First-principles data

crystal; space group; system; experimental value; method; remark; CBM effective mass [m_0]
wurtzite ZnS; -; -; electron mass = 0.28 m_e (experimental value quoted from Madelung's 1992 compilation); PBE; -; 0.17
rhombohedral ZnSiN2; R3m, rhombohedral; -; -; vdW-DF; -; 0.21
cadmium telluride (CdTe); -; (001) plane strained biaxially by +0.5%; unstrained CdTe (zincblende, F-43m): electron mass = 0.096 m_e (298 K); RPBE; -; 0.07
β-NaN3; -; at 7.5 GPa; -; mBJ; -; 1.64
hawleyite (CdS); -; at 6 GPa; CdS (wurtzite, zincblende) at ambient pressure: electron mass = 0.21 m_e (300 K); PBEsol; -; 0.12
cubic ordered K0.75Li0.25Br; Pm-3m, cubic; -; -; PBEsol; -; 0.40
O3-NaCoO2; -; (0001) plane strained biaxially by +0.5%; -; PBEsol; -; 1.15
aluminum nitride (AlN); -; (0001) plane strained biaxially by -1%; -; LDA; -; 0.31
potassium chloride (KCl); -; at 2 GPa; KCl (rock salt, Fm-3m) at ambient pressure: electron mass = 0.92 m_e (polaron mass); LDA; -; 0.41
rhombohedral rubidium lanthanum sulfide (RbLaS2); R-3m, rhombohedral; -; -; PBEsol; -; 0.64
indium phosphide (InP); -; at 1.5 GPa; InP (F-43m) at ambient pressure: electron mass = 0.077 m_e (at Γ); PBEsol; -; 0.05
tetragonal intermetallic KMgBi; P4/nmm, tetragonal; -; -; PBEsol; -; 0.06
rhombohedral ordered In0.75Ga0.25N; R-3m, rhombohedral; -; -; LAK; -; 0.11
rhombohedral HfSiC2; R3m, rhombohedral; (0001) plane strained biaxially by -1.2%; -; PBE; doubtful; 0.61
TiSiC2; P-4m2; +2% biaxial strain in the (110) plane, other dimensions held; -; PBEsol; -; 0.50
anatase TiO2; I41/amd; +2% biaxial strain in the (001) plane; unstrained TiO2 (anatase, I41/amd): electron mass = 1 m_e (single crystal); PBEsol; -; 0.55
c-BP; -; -; electron mass = 0.67 m_e (zincblende, 300 K); LDA; -; 0.30
c-BN; -; -; -; r²SCAN; -; 0.38
3C-SiC; -; -; electron mass = 0.31 m_e (zincblende); vdW-DF-cx; -; 0.29
tetragonal ordered Cd0.75Zn0.25S; P-4m2, tetragonal; -; -; PBEsol; -; 0.13
gallium phosphide (GaP); -; (001) plane strained biaxially by +1.2%; GaP (F-43m): electron mass = 0.25 m_e (n-type, cyclotron mass, B along [100], pulsed-field cyclotron resonance); PBEsol; -; 0.31
trigonal ordered Mg0.5Zn0.5O; P3m1, trigonal; +4.5% strain along the [0001] axis, no transverse cell relaxation; -; LDA; -; 0.24
MgO; Fm-3m; +1.5% shear strain between [001] and [110]; -; PBE+D3(BJ); -; 0.35
zinc blende MgTe; -; -; -; PBEsol; -; 0.17
cubic ordered RbI0.75Br0.25; Pm-3m, cubic; -; -; PBEsol; -; 0.34
tetragonal sodium mercury selenide (Na2HgSe2); I4/mmm, tetragonal; -; -; PBEsol; -; 0.26
ScAlN2; P3m1; -4.5% biaxial strain in the (0001) plane; -; PBE; doubtful; 0.89
tetragonal gallium aluminum phosphide (GaAl2P3); I-4m2, tetragonal; +1.6% uniaxial deformation along [001]; -; PBEsol; -; 0.34
rock salt CaSe; Fm-3m, cubic; -; -; MS2; -; 0.40
fluorite-type HgF2; -; -; -; r²SCAN; -; 0.32
CuAu-I Ga0.5Al0.5As; -; +1.6% strain along the [001] axis, no transverse cell relaxation; -; AM05; doubtful; 0.07
half-Heusler TiNiSn; F-43m; at 2.5 GPa; TiNiSn (half-Heusler, F-43m): electron mass = 1.9 m_e (polycrystal, 1.3e+19 carriers per cm³, 298 K, density-of-states, derived from Seebeck coefficient and carrier density, minor Ti6Sn5 and Sn phases, Seebeck and Hall); WC; -; 0.76